Simulation summary

tetragonal Al$_{2}$LaRu$_{2}$ (I4/mmm) was studied in hybrid DFT (HSE06), where its formation energy equals -0.62 eV/atom.
Within HLE16, tetragonal Ba$_{4}$SSe$_{3}$ (P4/mmm) is found to have a calculated smallest direct gap of 3.363 eV.
Within rVV10, monoclinic Br$_{2}$CdGe$_{2}$O$_{2}$ (C2/m) is found to have a hole mass (harmonic mean over directions) of 1.311 m_e and a highest zone-centre vibration of the computed cell of 474.2 cm⁻¹.
Sr2ZnNBi (P21/m) was studied in r2SCAN+D3(BJ) (remark: doubtful: it includes the strain energy of another functional's geometry), where its formation energy equals -0.85 eV/atom.
Within vdW-DF2, tetragonal Ba$_{3}$S$_{6}$Sc$_{2}$ (I4/mmm) is found to have a calculated smallest direct gap of 1.119 eV.
Within DFT (r2SCAN), ZrHfNbN3 (P3m1) (remark: without LO-TO splitting) is found to have a highest zone-center phonon frequency of 535 cm-1.
Within hybrid DFT (HSE06), O$_{3}$SiZn ilmenite is found to have a volume of 9.0 Å³/atom. Measurements on O3SiZn (C2/c) find a volume of 11.05 Å³/atom (diffraction).
Within hybrid DFT (HSE06), tetragonal MgTiZn (P4/nmm) is found to have a bulk modulus of 71 GPa.
Within DFT (PBEsol), rhombohedral Ga$_{4}$InP$_{5}$ (R3m) ([0001] axis strained uniaxially by +2%) is found to have a lowest optical phonon at the zone centre (negative if imaginary) of 47.81 cm⁻¹.
tetragonal AgBaGaGe$_{2}$ (I-4m2) was studied in optPBE-vdW, where its calculated band gap equals 0.00 eV.
Within rev-vdW-DF2, cubic As$_{2}$Mo (Fd-3m) is found to have a volume of 53.8 Å³/atom. In experiments on As2Mo (C2), the volume is 16.77 Å³/atom (diffraction).
Within GAM, hexagonal BaLa (P-6m2) is found to have a volume of 51.1 Å³/atom.